DFT results

## 1T-TiSe2 (P-3m1), sheet, 3 layers
LDA (VWN) results
density of states within about 0.2 eV of the Fermi level: 0.311 states/eV per atom

## TiNb2TaC4 (P2/m, No. 10), neutral niobium-on-titanium antisite, 32-atom host supercell
DFT (r2SCAN) results
mean outward shift of the defect site's first shell of neighbours: 0.023 Å
largest shift of a host atom: 0.026 Å

## KF (0 0 1) (Fm-3m, No. 225), 13.5 Å slab
PBE0@PBE results
calculated band gap: 7.78 eV
measured: bulk KF (Fm-3m): band gap 10.8 eV

## ordered Sb2S1.5Se1.5 (Pm, No. 6)
PET-MAD-S 1.6+D3(BJ) (machine-learned potential) results
lowest optical phonon at the zone centre (negative if imaginary): 22.11 cm⁻¹

## ordered Si2.5Ge1.5C (Cm, No. 8), aluminum-on-silicon substitution (site 3 of 5), substituted fraction x = 1/15
PET-OMAD-S (machine-learned potential) results
substitution energy: 0.44 eV

## CrF2 (P2_1/c, No. 14)
PET-OMat-S (machine-learned potential) results
volume: 13.8 Å³ per atom
measured: volume 12.96 Å³/atom (diffraction)

## BaCdSbF (1 0 0) (P4/nmm, No. 129), 9.3 Å slab
PBE+D3(BJ) results
remark: doubtful: it includes the strain energy of another functional's geometry
surface energy: 0.76 J/m²

## InGaN2 (R3m), (11-20) surface, 6.8 Å film
PW91 results
remark: doubtful: it includes the strain energy of another functional's geometry
surface energy: 1.30 J/m²

## ordered AlP0.5As0.25Sb0.25 (R3m, No. 160)
DFT (r2SCAN) results
lattice constant a: 4.027 Å
lattice constant c: 39.60 Å
density: 3.284 g/cm³
mean distance to the nearest neighbour: 2.423 Å
shortest distance between two atoms: 2.371 Å

## Si2GeO6 (C2)
DFT-PBE results
volume: 13.7 Å³ per atom

## ScGe2SbSe5 (P3m1, No. 156), free-standing 2D crystal, 1-layer
DFT (r2SCAN) results
remark: doubtful
electron affinity: 5.51 eV

## ordered NiGe0.5Si0.5 (P2_1/m, No. 11)
DFT (LDA) results
density of states within about 0.2 eV of the Fermi level: 0.279 states/eV per atom

## BiSbTe3, free-standing 2D crystal
PBE+D3(BJ) results
remark: doubtful: it includes the strain energy of another functional's geometry
formation energy: -0.08 eV per atom

## CdZnO2 (P3m1)
PBEsol0 results
calculated band gap: 2.08 eV

## B19′ NiTi, silver-on-nickel substitution, doped with 8.33% silver and biaxially strained by -1.5% in the (010) plane
DFT-PBE results
lattice constant a: 2.883 Å
lattice constant b: 4.158 Å
lattice constant c: 4.849 Å
mean distance from the doped site to its 11 nearest neighbours: 2.711 Å
change in volume per atom: 1.775 %

## BaAlBO3F2 (P-62c, No. 190), neutral barium monovacancy, 48-atom cell, chemical potentials of the pure elements
DFT (LDA) results
remark: doubtful: it includes the strain energy of another functional's geometry
formation energy: 12.20 eV

## MoNbSe4 (P-6m2, No. 187), iron-on-molybdenum substitution, substituted fraction x = 1/4
PET-OMat-S (machine-learned potential) results
remark: doubtful: it includes the strain energy of another functional's geometry
substitution energy: 2.06 eV

## ordered InTe0.5S0.5, free-standing 2D crystal
DFT-PBE results
remark: doubtful: it includes the strain energy of another functional's geometry
energy of mixing from InTe and InS as such sheets: 10.32 meV/atom

## cubic AlAs, zinc-on-aluminum substitution, Zn doping level: 12.5%
PBE+D3(BJ) results
calculated widest gap near the Fermi level: 1.460 eV
calculated gap between filled and empty levels: 0.000 eV
measured: undoped AlAs (zincblende, F-43m): band gap 2.13 eV (300 K, indirect)

## Ga2AsBi (R3m, No. 160), tellurium-on-arsenic substitution, substituted fraction x = 1/13
PBE+D3(BJ) results
density of states within about 0.4 eV of the Fermi level: 0.121 states/eV per atom

## Ti3CN2 (P-3m1, No. 164)
DFT (r2SCAN) results
density of states within about 0.4 eV of the Fermi level: 0.356 states/eV per atom

## HfNb2TiO8 (Cmm2)
SevenNet-l3i5 (machine-learned potential) results
formation energy: -2.81 eV per atom

## ordered Cd0.75Hg0.25Te (P-43m, No. 215)
DFT-PBEsol results
density: 6.343 g/cm³
mean distance to the nearest neighbour: 2.813 Å
lattice constant a: 6.499 Å
mean distance from Cd to its 4 nearest neighbours: 2.811 Å
mean distance from Hg to its 4 nearest neighbours: 2.821 Å

## MoSi2C3 (0 1 0) (Imm2, No. 44), 14.5 Å slab
DFT (LDA) results
remark: doubtful: it includes the strain energy of another functional's geometry
surface energy: 1.70 J/m²